DFT results

## BaNiTeO6 (space group P312)
r2SCAN+U results
enthalpy of formation: -1.64 eV atom⁻¹

## rhombohedral Bi2Se3 (space group R-3m)
r2SCAN+rVV10 results
enthalpy of formation: -0.44 eV atom⁻¹
expt.: formation enthalpy -139.6 kJ/mol (powder, 298 K, EMF of concentration cells)

## AlO6Ta2 (space group P21/c)
r²SCAN results
enthalpy of formation: -3.07 eV atom⁻¹

## FeSe (space group P4/nmm), no spin
r2SCAN+rVV10 results
enthalpy of formation: -0.02 eV atom⁻¹
expt.: FeSe (P4/nmm): formation enthalpy -75.3 kJ/mol (298 K)

## Au5Ba (space group P6/mmm)
r2SCAN+rVV10 results
enthalpy of formation: -0.46 eV atom⁻¹

## LiO4RhTi (space group Imma)
HSE06 results
enthalpy of formation: -2.21 eV atom⁻¹

## FePd5 (space group Cmmm)
r²SCAN results
enthalpy of formation: -0.14 eV atom⁻¹

## α-PbO2-type GeO2
r²SCAN results
enthalpy of formation: -1.78 eV atom⁻¹
expt.: GeO2 (phase not stated): formation enthalpy -538 kJ/mol (298 K)

## B2Cu5O10Sn (space group P21/c)
r2SCAN+U results
enthalpy of formation: -1.51 eV atom⁻¹

## K4Ta3NbO12 (space group R-3m)
r²SCAN results
enthalpy of formation: -2.89 eV atom⁻¹

## Tb2Mo2C3 (space group C2/m)
r²SCAN results
enthalpy of formation: -0.45 eV atom⁻¹

## CdCuO4V (space group Cmcm)
r2SCAN+U+rVV10 results
enthalpy of formation: -1.73 eV atom⁻¹

## α-Zr (space group P63/mmc)
r²SCAN results
enthalpy of formation: 0.01 eV atom⁻¹

## Bi2MnSe4 (space group C2/m)
r2SCAN+rVV10 results
enthalpy of formation: -0.58 eV atom⁻¹

## IrPt4 (space group R-3m)
r²SCAN results
enthalpy of formation: 0.03 eV atom⁻¹

## Ca2InN (space group Cmcm)
r²SCAN results
enthalpy of formation: -0.84 eV atom⁻¹

## Ge3Ti4V (space group P6322)
r²SCAN results
enthalpy of formation: -0.71 eV atom⁻¹

## CuMn2O5 (space group C2/c)
r2SCAN+U results
enthalpy of formation: -1.51 eV atom⁻¹

## CsGaP (space group Immm)
HSE06 results
enthalpy of formation: -0.41 eV atom⁻¹

## GeInNaSe4 (space group I-4)
r²SCAN results
enthalpy of formation: -0.71 eV atom⁻¹

## Ir3Zn5 (space group Cmmm)
r²SCAN results
enthalpy of formation: -0.23 eV atom⁻¹

## HgTe3Zn2 (space group Cc)
r²SCAN results
enthalpy of formation: -0.44 eV atom⁻¹

## HfSeTe (space group P3m1)
optB86b-vdW results
enthalpy of formation: -1.07 eV atom⁻¹

## Ba9Bi4H (space group I4/m)
r2SCAN+rVV10 results
enthalpy of formation: -0.90 eV atom⁻¹

## CaFeO6SrTa (space group P21)
r²SCAN results
enthalpy of formation: -2.93 eV atom⁻¹

## NiO4V (space group C2/c)
HSE06 results
enthalpy of formation: -1.78 eV atom⁻¹

## HfI2S2 (space group C2/m)
r2SCAN+D4 results
enthalpy of formation: -1.06 eV atom⁻¹

## O5SnZr2 (space group Cmmm)
HSE06 results
enthalpy of formation: -2.75 eV atom⁻¹

## CoHNi4 (space group R-3m)
r²SCAN results
enthalpy of formation: 0.02 eV atom⁻¹

## Eu2AsI (space group R-3m)
r²SCAN results
enthalpy of formation: -1.67 eV atom⁻¹

## chalcopyrite-type LiN2P
r²SCAN results
enthalpy of formation: -0.96 eV atom⁻¹

## O3PbTe (space group P41)
r²SCAN results
enthalpy of formation: -1.22 eV atom⁻¹